How well do first-principles methods describe defect chalcopyrite HgGa2S4?

Band gap
- calculated, GW (G0W0@PBE): 2.63 eV
- calculated, vdW-DF-cx: 1.59 eV
- calculated, PBE: 1.57 eV
- calculated, DD-RSH-CAM with spin-orbit coupling: 3.13 eV
- calculated, PBE0: 3.33 eV
- calculated, PBE+D3(BJ): 1.67 eV
- calculated, mBJ, on the r2SCAN structure: 2.72 eV
- calculated, TASK: 2.70 eV
- calculated, BEEF-vdW: 1.59 eV
- calculated, LDA: 1.59 eV
- calculated, PBEsol+U: 1.56 eV
- calculated, LAK, on the r2SCAN structure: 2.37 eV
- calculated, LAK: 2.21 eV
- calculated, GW (G0W0@PBEsol): 2.65 eV
- lab: 2.84 eV (single crystal, photoelectric measurements)
- lab: 2.79 eV
- lab: 3.0 eV (extrapolated to 0 K, by photoluminescence excitation, on a single crystal)

Direct gap
- calculated, LDA: 1.59 eV
- calculated, PBE0: 3.33 eV
- calculated, r2SCAN, corrected for spin-orbit coupling: 2.04 eV
- calculated, HISS, on the r2SCAN structure: 3.12 eV
- calculated, GW (G0W0@PBE): 2.63 eV
- calculated, PBEsol+D3(BJ): 1.65 eV
- calculated, PBEsol-1/2, on the r2SCAN structure: 2.73 eV
- calculated, vdW-DF3-opt2: 1.50 eV
- calculated, HSE06: 2.66 eV
- calculated, PBE: 1.55 eV
- calculated, QSGW with the vertex, on the r2SCAN structure: 3.12 eV
- calculated, PBEsol: 1.61 eV
- calculated, vdW-DF2: 1.14 eV
- calculated, rev-vdW-DF2: 1.51 eV
- lab: 2.84 eV (smallest direct gap, thiogallate, 300 K, optical)

Bulk modulus
- calculated, PBE: 36.66 GPa
- calculated, PET-OMAD-S (machine-learned potential): 38.73 GPa
- calculated, PBEsol: 41.18 GPa
- calculated, PET-OMat-S (machine-learned potential): 36.55 GPa
- calculated, r²SCAN: 44 GPa
- calculated, r2SCAN+rVV10: 46 GPa
- lab: 48.4 GPa (powder, high-pressure XRD in methanol-ethanol)